Computed values

Task: estimate the PBE+SOC result for Ca2SSe [No. 187].
Answer: atomic volume 30 Å^3/atom

As measured, unstrained KHF2 (I4/mcm) has a volume of 13.68 Å³/atom (diffraction).
Q: What does MACE-MPA-0+D3(BJ) (machine-learned potential) give for α-KHF2 (uniaxially strained by -0.75% along [110])?
A: The atomic volume is 14 Å^3/atom.

Q: What does PBEsol give for BaCaNb2O6 [No. 123]?
A: The atomic volume is 13 Å^3/atom.

Q: What does PBE give for MgZnO2 [P-4m2] (+1.2% biaxial strain in the (001) plane)?
A: The atomic volume is 12 Å^3/atom.

Q: What does LDA give for InGaSe2 [No. 164] ((0001) in-plane biaxial strain of -2.4%)?
A: The atomic volume is 25 Å^3/atom.

Task: estimate the PET-OMAD-S (machine-learned potential) result for La4Y2O9 [No. 12] ((001) in-plane biaxial strain of -0.8%) (remark: doubtful: it relaxed to a cell whose proportions differ from the given one's by over 8%).
Answer: atomic volume 15 Å^3/atom

As measured, Ca (Fm-3m) has a volume of 43.63 Å³/atom (299 K, diffraction).
Task: estimate the PET-MAD-S 1.6 (machine-learned potential) result for fcc Ca [Fm-3m].
Answer: atomic volume 43 Å^3/atom

Q: What does r2SCAN give for LuAl3C3 [No. 194]?
A: The atomic volume is 12 Å^3/atom.

Task: estimate the PET-MAD-S 1.6 (machine-learned potential) result for HfSiC2 [No. 6].
Answer: atomic volume 12 Å^3/atom

Task: estimate the PBE result for HgPbO3 [No. 155] ((0001) in-plane biaxial strain of +2%).
Answer: atomic volume 16 Å^3/atom

Q: What does MACE-MPA-0 (machine-learned potential) give for Pb2HfTiO6 [No. 99] ((100) in-plane biaxial strain of +0.75%)?
A: The atomic volume is 14 Å^3/atom.

Task: estimate the PET-OMat-S+D3(BJ) (machine-learned potential) result for HgZnS2 [No. 156] ((0001) in-plane biaxial strain of -2.4%).
Answer: atomic volume 22 Å^3/atom

Task: estimate the r2SCAN result for ScBa2TaO6 [No. 123] (P4/mmm configuration, 67% heteroatomic pairs).
Answer: atomic volume 14 Å^3/atom

Task: estimate the PET-MAD-S 1.6 (machine-learned potential) result for GaYN2 [P4/mmm].
Answer: atomic volume 13 Å^3/atom

Experiment gives Ag3SnP7 (P21/m) a volume of 19.82 Å³/atom (diffraction).
Task: estimate the r2SCAN result for Ag3SnP7 [No. 11].
Answer: atomic volume 20 Å^3/atom

Q: What does PET-OMat-S (machine-learned potential) give for Nb2Zr3Al [No. 155]?
A: The atomic volume is 20 Å^3/atom.

Q: What does PBE give for B2 CuZr?
A: The atomic volume is 18 Å^3/atom.

Task: estimate the PBEsol result for SnSi7 [No. 38].
Answer: atomic volume 22 Å^3/atom

Task: estimate the SCAN result for TiNbCN [No. 160].
Answer: atomic volume 10 Å^3/atom

When KNdTe2 (R-3m) is measured, the volume is 36.97 Å³/atom (diffraction).
Task: estimate the PBEsol result for KNdTe2 [No. 166].
Answer: atomic volume 36 Å^3/atom

Measurements on unstrained TlAlF4 (P4/mmm) find a volume of 14.36 Å³/atom (diffraction).
Task: estimate the RPBE result for TlAlF4 [No. 123] (uniaxially strained by +3% along [001]).
Answer: atomic volume 16 Å^3/atom

Task: estimate the PET-OMat-S (machine-learned potential) result for RuNi3Ge2Si2 [Pm].
Answer: atomic volume 13 Å^3/atom

Experimentally, BeSiN2 (Pna21) at ambient pressure has a volume of 8.36 Å³/atom (diffraction).
Task: estimate the PBE result for wurtzite-derived BeSiN2 (at p = 2.5 GPa).
Answer: atomic volume 8 Å^3/atom

Task: estimate the PET-OMat-S+D3(BJ) (machine-learned potential) result for In2Ga2SSe3 [P3m1].
Answer: atomic volume 26 Å^3/atom

Q: What does GFN1-xTB (tight binding) give for Si7Ge [No. 8]?
A: The atomic volume is 22 Å^3/atom.

Q: What does PBEsol give for B2NP [No. 156] (uniaxially strained by +2% along [0001])?
A: The atomic volume is 9 Å^3/atom.

When Rb2S (Fm-3m) is measured, the volume is 37.31 Å³/atom (diffraction).
Task: estimate the CHGNet 0.3.0 (machine-learned potential) result for cubic Rb2S.
Answer: atomic volume 40 Å^3/atom

Q: What does PET-OMat-S (machine-learned potential) give for MgFeO2 [No. 166]?
A: The atomic volume is 10 Å^3/atom.

Q: What does PBE give for RuIr3O8 [R-3] (-1.6% biaxial strain in the (0001) plane)?
A: The atomic volume is 10 Å^3/atom.

Q: What does LDA give for In4NSb3 [No. 38]?
A: The atomic volume is 28 Å^3/atom.

Q: What does LDA give for CuSbCl4 [No. 10]?
A: The atomic volume is 22 Å^3/atom.

Task: estimate the SevenNet-l3i5+D3(BJ) (machine-learned potential) result for SrAl6ZrO12 [C2].
Answer: atomic volume 12 Å^3/atom